First-principles data

## CaSi2O5 [Pbam]
HSE results
mean atomic volume: 9.5 Å³/atom
expt.: CaSi2O5 (C2/c): volume 10.00 Å³/atom (diffraction)

## Sc4CoNi2 [I4/mmm]
revTPSS results
mean atomic volume: 16.6 Å³/atom

## TaNbO4 [P21]
r²SCAN results
mean atomic volume: 11.7 Å³/atom

## La3BiTe2 [Cmmm]
r2SCAN+rVV10 results
mean atomic volume: 34.6 Å³/atom

## PtSbSe [P2_13]
r²SCAN results
mean atomic volume: 21.8 Å³/atom

## CaBr4 [C2/m]
r²SCAN results
mean atomic volume: 35.4 Å³/atom

## BaMn2Fe4O11 [Cc]
r2SCAN+U results
mean atomic volume: 10.9 Å³/atom

## zincblende InSb [F-43m]
r²SCAN results
mean atomic volume: 35.2 Å³/atom
expt.: volume 33.98 Å³/atom (diffraction)

## CuZn2AlTe4 [I-42m]
r²SCAN results
mean atomic volume: 28.0 Å³/atom

## NaCd2InS4 [Pmn21]
HSE results
mean atomic volume: 26.2 Å³/atom

## MnIrO4 [I4_1md]
r²SCAN results
mean atomic volume: 9.9 Å³/atom

## Ca2CuAlSe4 [I-42m]
r²SCAN results
mean atomic volume: 27.8 Å³/atom

## Mg2MnFe3 [P6_3/mmc]
r²SCAN results
mean atomic volume: 14.8 Å³/atom

## Ir3Te2Se6 [R-3]
r²SCAN results
mean atomic volume: 21.6 Å³/atom

## Co4Ni3 [P6_3/m]
r2SCAN+rVV10 results
mean atomic volume: 10.5 Å³/atom

## Ag2HgSnTe3S [Cm]
r2SCAN+rVV10 results
mean atomic volume: 30.6 Å³/atom

## Ca2In2S5 [P-3m1]
optB86b-vdW results
mean atomic volume: 25.0 Å³/atom

## Sr3CaHg [Cm]
r²SCAN results
mean atomic volume: 44.4 Å³/atom

## YInTe2 [R-3m]
r²SCAN results
mean atomic volume: 34.1 Å³/atom

## In4GeBi2Te [I-42m]
r²SCAN results
mean atomic volume: 35.6 Å³/atom

## Li8Mg [R-3]
r²SCAN results
mean atomic volume: 20.7 Å³/atom

## U2Fe3Si [P63/mmc]
r²SCAN results
mean atomic volume: 15.0 Å³/atom

## Ti(NO3)4 [P21/c]
HSE06+D3 results
mean atomic volume: 13.3 Å³/atom
expt.: volume 13.18 Å³/atom (diffraction)

## Na5Bi2 [Ibam]
r²SCAN results
mean atomic volume: 30.2 Å³/atom